Computed values

At the HSE06 hybrid DFT level, ZnGa2GeN4 [I-4] (temperature: 300) shows a lattice part of the thermal conductivity parallel to c at 300 K (Boltzmann transport theory, HSE06 hybrid DFT) of 86.87 W m-1 K-1.
According to r2SCAN meta-GGA, CrMnSi4 [P6222] has a site magnetic moment (max.) of 1.55 Bohr magnetons and an energy change from FM to the most stable non-FM ordering of -30 meV per magnetic atom.
At the r2SCAN+rVV10 level, ordered AgTa0.5Nb0.5O3 [R3] shows a theoretical density of 8.07 g/cc, a formation energy with respect to competing phases of 3 meV per atom and an E_coh of 6.05 eV atom⁻¹.
At the GGA-PBEsol level, Fe2B5C7 [Amm2] shows an average volume per atom of 7.8 Å³ per atom.
According to r2SCAN meta-GGA, Sr2N [R-3m] has a theoretical density of 3.52 g/cc, a formation energy with respect to competing phases of -95 meV per atom, an E_coh of 3.48 eV atom⁻¹ and an electronic density of states at the Fermi level N(EF) of 0.29 per eV per atom. As measured, it has a density of 3.547 g/cm³ (X-ray).
According to r2SCAN+rVV10, ZnAlPSe [R3m] has an average volume per atom of 21.3 Å³ per atom.
According to HSE06 hybrid DFT, Ge5Sb2Te8 [P-3m1] has a calculated bandgap energy of 0.51 eV.
At the r2SCAN+rVV10 level, TlCu2S2 [I4/mmm] shows an average volume per atom of 18.7 Å³ per atom. In experiments on it, the volume is 19.09 Å³/atom (diffraction).